Computed values

| Compound | Space group | Case | expt. | Functional | Remark | Result |
|---|---|---|---|---|---|---|
| kappa-alumina | - | under biaxial strain of -2% in the (001) plane | - | r²SCAN | - | orientationally averaged effective hole mass (harmonic average) 2.439 m₀; total energy per atom referenced to zero strain 10.81 meV/atom; mean in-plane stress σ∥ (positive = tensile) -9.843 GPa |
| PtPdSi₂ | Pmc2₁, No. 26 | - | - | r²SCAN | - | N(E) within ~0.2 eV of EF 0.258 states/eV per atom |
| PdCuAl2 | P-3m1 | - | - | GGA-PBEsol | - | mass per unit volume 5.909 g/cm^3; mean nearest-neighbour (NN) spacing 2.512 angstrom; a-axis length 3.738 angstrom; c 5.202 angstrom; ⟨d⟩ from the Pd site to its 8 NNs 2.552 angstrom |
| zinc-blende GaAs | F-43m | - | highest zone-centre phonon 269.1 cm⁻¹ (polycrystal, 295 K, micro-Raman) | GGA-PBE | without LO-TO splitting | highest phonon wavenumber at q = 0 (without LO–TO splitting) 248 cm-1 |
| monoclinic zirconia | - | under biaxial strain of +1.5% in the (001) plane | - | AM05 | - | orientationally averaged effective hole mass (harmonic average) 2.381 m₀ |
| LiRhIn₂ | Fm3̄m, No. 225 | - | - | GGA-PBEsol | - | N(E) within ~0.2 eV of EF 0.368 states/eV per atom; average Fermi velocity 9.023 10⁵ m/s; isotropic shear modulus μ (Hill approximation) 42.38 GPa; aggregate Young's modulus Y (VRH) 112.1 GPa; single-crystal elastic constant C11 130.2 GPa; single-crystal elastic constant C12 92.71 GPa |
| MnRh3B2C2 | P-6m2 | +2.4% uniaxial strain along [0001], other dimensions held | - | GGA-PBE | - | N(E) within ~0.2 eV of EF 0.296 states/eV per atom |
| ZrSnTe4 | - | sheet, +2.4% uniaxial strain along a shortest lattice vector, other dimensions held | - | LDA | - | mean nearest-neighbour (NN) spacing 2.882 angstrom; separation of the outermost nuclei along the surface normal 3.510 angstrom; shortest bond length from Zr to its first coordination sphere 2.869 angstrom; longest Zr bond length in the first coordination shell 2.874 angstrom |
| Cd₆S₄SeTe | P3m1, No. 156 | - | - | MACE-MPA-0 (machine-learned potential) | - | atomic volume 28.6 Å3/atom |
| WNi₂Al | Fm3̄m, No. 225 | - | - | LDA | - | N(E) within ~0.2 eV of EF 0.634 states/eV per atom; average Fermi velocity 4.116 10⁵ m/s; isotropic shear modulus μ (Hill approximation) 55.88 GPa; aggregate Young's modulus Y (VRH) 155.9 GPa; single-crystal elastic constant C11 269.8 GPa; single-crystal elastic constant C12 236.2 GPa |
| CrZn₂Te₃ | Imm2, No. 44 | - | - | MACE-MPA-0 (machine-learned potential) | - | lowest q = 0 optical phonon frequency ν_opt (minus sign if imaginary) 48.55 cm-1 |
| CsNaTe | P4/nmm, No. 129 | constrained to the CsNaSe lattice | - | PBE0@PBE | - | calculated minimum vertical band gap 3.961 eV |
| 10H-silicon carbide | P3m1, No. 156 | uniaxial strain ∥ [11̄00]: -1% | SiC (6H, P63mc): hole mass 1 m_e (p-type, Hall measurements) | r²SCAN | - | orientationally averaged effective hole mass (harmonic average) 0.668 m₀; total energy per atom referenced to zero strain 1.675 meV/atom; axial stress under uniaxial loading (tensile positive) -5.065 GPa |
| Pb₂Si₃C₃Sn₂ | R3m, No. 160 | - | - | LDA | - | N(E) within ~0.2 eV of EF 0.289 states/eV per atom |
| Ga3AsSb2 | P3m1 | +2.4% uniaxial strain along [1-100] | - | PET-MAD-S 1.6 (machine-learned potential) | - | total energy per atom referenced to zero strain 4.031 meV/atom; axial stress under uniaxial loading (tensile positive) 2.010 GPa |
| ordered Ta₀.₅Nb₀.₅P | Imm2, No. 44 | ε_biax = +3% in the (001) plane, all other strains zero | - | GGA-PBEsol | - | total energy per atom referenced to zero strain 42.39 meV/atom; mean in-plane stress σ∥ (positive = tensile) 13.91 GPa |
| GeSiS₂Se₂ | C2, No. 5 | uniaxial strain ∥ [001]: +0.5% | - | LDA | - | longest Ge bond length in the first coordination shell 2.356 angstrom; average transverse strain -0.093 % |
| Al2B3N4As | Cm | - | - | LDA | doubtful: it includes the strain energy of another functional's geometry | formation enthalpy -1.04 eV per atom |
| molybdenum mononitride | P6₃/mmc, No. 194 | - | MoN (P63mc): volume 10.01 Å³/atom (diffraction) | GGA-PBEsol | - | atomic volume 9.8 Å3/atom |
| TiCrN2 | Imma | - | - | GGA-PBEsol | - | mass per unit volume 5.968 g/cm^3; mean nearest-neighbour (NN) spacing 2.061 angstrom; a-axis length 5.914 angstrom; unit-cell parameter b 8.290 angstrom; c 5.805 angstrom |
| tungsten trioxide | P4/nmm, No. 129 | - | WO3 (phase not stated): band gap 2.8 eV (orthorhombic) | WC | - | calculated electronic band gap 0.52 eV |
| In₄PbTe₃ | I4/mcm, No. 140 | - | - | PBE0 | doubtful: the k-points may have missed a band edge, or a crossing of bands | calculated minimum vertical band gap 1.249 eV |
| TaRh2CuAl8 | Cmmm | - | - | MACE-MPA-0 (machine-learned potential) | - | atomic volume 17.8 Å3/atom |
| HfTiO4 | I-4m2 | - | HfTiO4 (orthorhombic, Pbcn): optical gap 3.42 eV (film, annealed, indirect allowed transition, XPS Hf:Ti 0.38:0.62, optical absorption) | r²SCAN | - | calculated electronic band gap 2.62 eV |